A neutral Pt vacancy in HfPt2Se6 (space group P-3m1) (36-atom cell, from the pure elements) was studied in r2SCAN+rVV10 (remark: doubtful: it includes the strain energy of another functional's geometry), where its formation energy equals 3.42 eV.

rock-salt scandium nitride was studied in PBE, where its volume equals 11.5 Å³ per atom. When ScN (Fm-3m) is measured, the volume is 11.39 Å³/atom (diffraction).

Within LDA, In substituting for Zn (site 2 of 3) in BeZnO2 (space group P3m1) (16.7% In) is found to have a computed gap between filled and empty levels of 0.000 eV.

ordered W0.25Mo0.75 (space group Cmmm, no. 65) was studied in PBEsol, where its density of states within about 0.4 eV of the Fermi level equals 0.611 states/eV per atom.

Al3Ga2InPN5 (space group Cm, no. 8) was studied in PET-MAD-S 1.6 (machine-learned potential), where its volume equals 12.9 Å³ per atom.

the ordered Zr0.5Ti0.5O2 (1 0 0) surface (space group Pmn21, no. 31) (3.9 Å thick) was studied in PBEsol, where its mean distance to the nearest neighbour equals 1.837 Å, its distance between the film's outermost nuclei equals 2.441 Å and its shortest distance between two atoms equals 1.810 Å.

Within MACE-MPA-0+D3(BJ) (machine-learned potential), a sheet of HfSSe (space group P3m1) (3 layers) is found to have a cleavage energy of 0.44 J/m².

Within r2SCAN, N substituting for O (next to 1 Ti) in HfTiO4 (space group P21/m) (1 in 32) is found to have a net spin moment of the cell of 1 μB and a largest spin moment on one atom of 0.543 μB.

the PtMn3 (0001) surface (space group P63/mmc, no. 194) (4.0 Å thick) was studied in revPBE (remark: doubtful: it includes the strain energy of another functional's geometry), where its surface energy equals 2.52 J/m².

Within PBEsol, the ordered CuIn0.5Al1.5 (1 1 0) surface (space group Fmm2, no. 42) (4.3 Å thick) (remark: doubtful) is found to have a density of states within about 0.2 eV of the Fermi level of 0.599 states/eV per atom.

Within PBEsol, the zinc-blende indium nitride (1 1 0) surface (5.3 Å thick) is found to have an electron affinity of 4.62 eV. In experiments on InN (P63mc), the electron affinity is 5.8 eV (approximate).

Se(S)[0] (site 3 of 5) in a sheet of Sn3TiS7Se (36 atoms per supercell, pure elements as reference) was studied in PBEsol (remark: doubtful: it includes the strain energy of another functional's geometry), where its formation energy equals 0.24 eV.